Calculated properties

Sr2MnMoO6 in P21/c
functional: r2SCAN+U
maximum atomic magnetic moment μ_max: 4.16 μ_B
magnetic polarization J: 0.00 T
energy change from FM to the most stable non-FM ordering: -14 meV per magnetic atom
expt.: ordered moment 4.17 μB (for Mn, 1.8 K, neutron powder diffraction)

Ca3Ag2Al7 in R-3m
functional: r²SCAN
net magnetization: 0.00 Bohr magnetons per atom

A15 Ti3Ir in Pm-3n
functional: r²SCAN
formation energy from the elements: -0.62 eV per atom

SnTe5 in P2/m, (10-1) surface
functional: r2SCAN+rVV10
electron work function: 4.71 eV

lithium aluminum diselenide in Pna21
functional: evGW0 from r2SCAN
minimum direct band gap (evGW0): 5.21 eV
expt.: band gap 3.6 eV (powder, optical band gap)

Pt3Bi4Te2(0001) in P31m
functional: r²SCAN
remark: on the Bi side of (0001), O next to Bi, H to Pt
H2O dissociated-state energy with the fragments next to each other (r2SCAN meta-GGA): 0.68 eV

Gd2SBr2 in R-3m
functional: r2SCAN+rVV10
maximum atomic magnetic moment μ_max: 7.04 μ_B
magnetic polarization J: 0.00 T
abs((N_↑ − N_↓)/(N_↑ + N_↓)) at EF: 0.00 %
energy change from FM to the most stable non-FM ordering: -44 meV per magnetic atom

Hf3Cu4Ge2(11-21) in P-62m
functional: learned potential, on a structure that it relaxed and DFT didn't
ML-potential ΔE_ads(CO) on the ML-relaxed, not DFT-relaxed, structure: -1.82 eV

Hg19As10Br18 in P-1
functional: HSE06
calculated lowest direct bandgap: 1.91 eV
calculated electronic band gap Eg with SOC included: 1.82 eV

SbTeS5 in P1
functional: r2SCAN+rVV10
volume: 29.1 Å³ per atom

Tb2MgPd2 in P4/mbm
functional: BEEF-vdW
remark: 4f levels left out
calculated electronic band gap: 0.00 eV

Y2ZrO5 in Pnma
functional: r²SCAN
formation energy from the elements: -3.77 eV per atom

Bi2OF4 in C2/c
functional: DD-r2SCANH with spin-orbit coupling
calculated electronic band gap: 6.14 eV

MoGa2 in Fddd
functional: r²SCAN
net magnetization: 0.00 Bohr magnetons per atom

Sc5Ir4Ge10 in P4/mbm
functional: r²SCAN
incompressibility: 135 GPa

LiPdAu2O4 in C2/m
functional: r²SCAN
theoretical density: 10.05 g/cm3
E_compound − E_competing phases: 25 meV/atom
cohesive energy of the solid: 3.67 eV per atom
D(EF): 0.41 per eV per atom